{"formula": "tetragonal USiS", "sg": "No. 129", "xc": "r²SCAN", "volume [Å³ per atom]": 20.3, "experiment": "volume 19.59 Å³/atom (diffraction)"}
{"formula": "orthorhombic dicalcium silicide", "xc": "r2SCAN+rVV10", "volume [Å³ per atom]": 27.2}
{"formula": "monoclinic Cu3VO5Cl", "sg": "No. 8", "xc": "r²SCAN", "net magnetic moment [μB per atom]": 0.03}
{"formula": "cubic Tl2HgF6 (thallium mercury fluoride)", "sg": "No. 216", "xc": "the learned potential PET-MAD, at its own relaxed structure and not DFT's", "volume by a learned potential [Å³ per atom]": 19.40, "formation energy by a learned potential [eV per atom]": -1.800, "energy above rivals by a learned potential [meV per atom]": 29}
{"formula": "triclinic strontium hydroxyfluoride", "sg": "No. 1", "xc": "r2SCAN+rVV10", "net magnetic moment [μB per atom]": 0.00}
{"formula": "hexagonal LuZnPS", "sg": "No. 186", "xc": "r2SCAN with spin-orbit coupling", "overall share of the conduction edge's spins on one axis in r2SCAN [%]": 50, "valley splitting of the valence edge in r2SCAN [meV]": 0.000}
{"formula": "tetragonal PuMn2Ge2 (plutonium manganese germanide)", "sg": "No. 139", "xc": "r²SCAN", "density [g/cm³]": 8.95, "energy above competing phases [meV/atom]": -93, "cohesive energy [eV/atom]": 4.01, "states at Fermi level [per eV per atom]": 0.45}
{"formula": "tetragonal Heusler Rh2FeSn", "xc": "r²SCAN", "largest atomic moment [μB]": 3.38, "magnetisation [T]": 0.81, "size of the spin polarisation at Fermi level [%]": 8, "lead of parallel spins over the best other order [meV per magnetic atom]": 126.8, "experiment": "saturation moment per atom 0.925 μB (tetragonally distorted Heusler, 4.2 K)"}
{"formula": "BaSrZr2O6", "sg": "P4/mmm", "xc": "HSE06", "theoretical least direct gap [eV]": 5.12}
{"formula": "orthorhombic AgIrF7 (silver iridium fluoride)", "sg": "No. 74", "xc": "PBE", "formation energy [eV per atom]": -1.40}
{"formula": "tetragonal Li6Ni5O5F6", "sg": "No. 139", "xc": "r2SCAN+U", "density [g/cm³]": 4.58, "energy above competing phases [meV/atom]": 23}
{"formula": "CrF2", "sg": "P-1", "xc": "r2SCAN+U", "volume [Å³ per atom]": 13.6, "experiment": "CrF2 (P21/c): volume 12.96 Å³/atom (diffraction)"}
{"formula": "hexagonal Li2CuAs (lithium copper arsenide)", "sg": "No. 194", "xc": "r²SCAN", "formation energy [eV per atom]": -0.59}
{"formula": "orthorhombic Co4Cr16O39 (cobalt chromium oxide)", "sg": "No. 25", "xc": "r2SCAN+U", "density [g/cm³]": 4.99, "energy above competing phases [meV/atom]": 63}
{"formula": "BaB2O3F2", "sg": "P21", "xc": "PBE", "formation energy [eV per atom]": -2.95}
{"formula": "orthorhombic VCoB3 (vanadium cobalt boride)", "sg": "No. 63", "xc": "r²SCAN", "density [g/cm³]": 6.14, "energy above competing phases [meV/atom]": -19, "cohesive energy [eV/atom]": 6.19, "states at Fermi level [per eV per atom]": 0.34}
{"formula": "hexagonal ScCo3B2 (scandium cobalt boride)", "sg": "No. 191", "case": "without spin polarization", "xc": "r²SCAN", "bulk modulus [GPa]": 239}
{"formula": "tetragonal Ni7Rh4H4 (nickel rhodium hydride)", "sg": "No. 139", "xc": "r²SCAN", "remark": "the magnetic order is undecided", "net magnetic moment [μB per atom]": 0.24}
{"formula": "Zn2MnO3", "sg": "Cm", "xc": "r2SCAN+U", "largest atomic moment [μB]": 4.00, "magnetisation [T]": 0.00, "lead of parallel spins over the best other order [meV per magnetic atom]": -82}
{"formula": "tetragonal aluminium vanadate", "sg": "No. 82", "xc": "r²SCAN", "net magnetic moment [μB per atom]": 0.00}
{"formula": "(C2H10N2)(Br2)Br2", "sg": "C2/c", "xc": "HSE06+D3", "formation energy [eV per atom]": -0.40}
{"formula": "cubic Ac2CoTiO6 (actinium cobalt titanium oxide)", "sg": "No. 225", "xc": "r2SCAN+U", "net magnetic moment [μB per atom]": 0.00}
{"formula": "rhombohedral Li4HgNiO4 (lithium mercury nickel oxide)", "sg": "No. 166", "xc": "r²SCAN", "density [g/cm³]": 4.96, "energy above competing phases [meV/atom]": 123, "cohesive energy [eV/atom]": 3.75}
{"formula": "FeClF2", "sg": "P42/mnm", "case": "element: Fe", "xc": "r2SCAN+U+V (U and V by linear response)", "largest moment of an atom by r2SCAN+U+V [μB]": 4.04}
{"formula": "cubic Na2AgSb (sodium silver antimonide)", "sg": "No. 216", "xc": "r2SCAN+rVV10", "density [g/cm³]": 5.27, "energy above competing phases [meV/atom]": 52, "cohesive energy [eV/atom]": 2.43}
{"formula": "FeOF", "sg": "Pbca", "xc": "r2SCAN+U", "theoretical least direct gap [eV]": 3.05}
{"formula": "KFe3O5", "sg": "R32", "xc": "PBE+U", "volume [Å³ per atom]": 12.1}
{"formula": "rhombohedral Ca2Pb6Sn11O30 (calcium lead tin oxide)", "sg": "No. 148", "xc": "r2SCAN+rVV10", "density [g/cm³]": 6.67, "energy above competing phases [meV/atom]": 79, "cohesive energy [eV/atom]": 4.83}
{"formula": "orthorhombic KNaCu2O4 (potassium sodium copper oxide)", "sg": "No. 59", "xc": "r2SCAN+rVV10", "density [g/cm³]": 3.64, "energy above competing phases [meV/atom]": 23, "cohesive energy [eV/atom]": 3.87}
{"formula": "MgZrN2", "sg": "R-3m", "xc": "PBE", "formation energy [eV per atom]": -1.35}
{"formula": "tetragonal CsTl4Cl5 (cesium thallium chloride)", "sg": "No. 123", "xc": "r2SCAN+rVV10", "volume [Å³ per atom]": 28.6}
{"formula": "Na2Ca3Si6O16", "sg": "P-1", "xc": "r²SCAN", "density [g/cm³]": 2.74, "energy above competing phases [meV/atom]": 1, "cohesive energy [eV/atom]": 6.10}